Task: estimate the PBE result for Hg2CdTe3 (space group C2) (under biaxial strain of +1.2% in the (001) plane).
Answer: calculated smallest direct gap 0.788 eV

Task: estimate the HSE06 result for Ba2Zn3As2O2 (space group I4/mmm).
Answer: calculated energy band gap 1.04 eV

In the lab, MnSO4 (Cmcm) shows a volume of 12.09 Å³/atom (diffraction).
Q: What does PBEsol give for α-MnSO4?
A: The volume is 12.0 Å3/atom.

Task: estimate the PBE+D3(BJ) result for Ru2Cl3Br3 (space group Pm).
Answer: ΔEf -0.58 eV per atom

Task: estimate the r²SCAN result for HfTiMo2S8 (space group C2/m).
Answer: DOS within ~0.4 eV of EF 0.528 states/eV per atom

Q: What does PBEsol give for a freestanding sheet of SnSSe?
A: The average nearest-neighbor distance ⟨dNN⟩ is 2.626 angstrom, the height difference Δz between the highest and lowest atoms is 3.063 angstrom, the lattice parameter a is 3.725 angstrom and the average Sn-site bond length (6 nearest neighbors) is 2.641 angstrom.

Experiment gives CdSe (P63mc) an electron mass of 0.13 m_e (mean value).
Q: What does LDA give for wurtzite CdSe?
A: The electron band mass is 0.04 m₀.

Task: estimate the LDA result for Heusler TaRu2Al (space group Fm-3m) (remark: doubtful).
Answer: DOS within ~0.2 eV of EF 0.041 states/eV per atom

Task: estimate the PET-OMat-S (machine-learned potential) result for CuIn4AuSn4 (space group C2) (remark: without LO-TO splitting).
Answer: ω_max(Γ) 153 cm-1

As measured, CuAlO2 (R-3m) has a volume of 10.04 Å³/atom (diffraction).
Q: What does SCAN give for delafossite CuAlO2 (space group R-3m)?
A: The volume is 9.8 Å3/atom.

Q: What does MACE-MPA-0 (machine-learned potential) give for Ti2N2O (space group Cmc21)?
A: The incompressibility is 70 GPa.

Q: What does GW (G0W0 from PBE) give for SnSi7 (space group P-43m)?
A: The calculated energy band gap is 0.66 eV.

Task: estimate the PBEsol result for Ba8Sb4OH2 (space group I4/mmm) (under biaxial strain of -1.2% in the (001) plane).
Answer: calculated energy band gap 0.46 eV

Task: estimate the r²SCAN result for Pt2TaSi (space group Pmc2_1) (+1.5% strain applied along the [001] axis).
Answer: DOS within ~0.2 eV of EF 0.455 states/eV per atom

Q: What does PBEsol give for In2Al2N3P (space group Pm) (keeping the Ga2Al2N3P lattice)?
A: The calculated energy band gap is 0.00 eV.

Q: What does PBEsol give for BaTiS2H2 (space group Pmm2) (remark: doubtful: it includes the strain energy of another functional's geometry)?
A: The ΔEf is -1.01 eV per atom.

Task: estimate the PBEsol result for NaNbSe2 (space group P63/mmc) (-2.4% biaxial strain in the (0001) plane).
Answer: hole eff. mass (directional harmonic avg.) 0.620 m₀, elastic strain energy 12.32 meV/atom and half-trace of the in-plane stress tensor (compression negative) -4.046 GPa

Task: estimate the rev-vdW-DF2 result for Cd2SeS (space group P4/mmm).
Answer: volume 21.8 Å3/atom

Task: estimate the MEAM (force field) result for Mn2CoNi (space group Pmmm).
Answer: GH 61.76 GPa and E_VRH 165.5 GPa

Q: What does PET-OMAD-S (machine-learned potential) give for In2Ga2As3Sb (space group Cm) (under biaxial strain of -1.5% in the (001) plane)?
A: The elastic strain energy is 3.256 meV/atom and the half-trace of the in-plane stress tensor (compression negative) is -1.308 GPa.

Q: What does PBEsol give for Y2O2Se (space group P-3m1) (keeping the La2O2Se lattice)?
A: The calculated energy band gap is 1.71 eV.

Task: estimate the rSCAN result for VPtSi (space group F-43m).
Answer: DOS within ~0.2 eV of EF 0.669 states/eV per atom, average electron speed at the Fermi level 1.802 10⁵ m/s, spin polarization near EF 100 % and largest on-site spin moment 1.115 μ_B

Task: estimate the LDA result for Ag2Ga2SeS3 (space group Cm) (P1 order with 67% unlike pairs) (remark: doubtful: it includes the strain energy of another functional's geometry).
Answer: ΔE vs. C2 order 30.10 meV/atom

Task: estimate the PET-MAD-S 1.6 (machine-learned potential) result for Al4C2Si (space group R3m) (remark: doubtful: it relaxed to a cell whose proportions differ from the given one's by over 8%).
Answer: volume 13.7 Å3/atom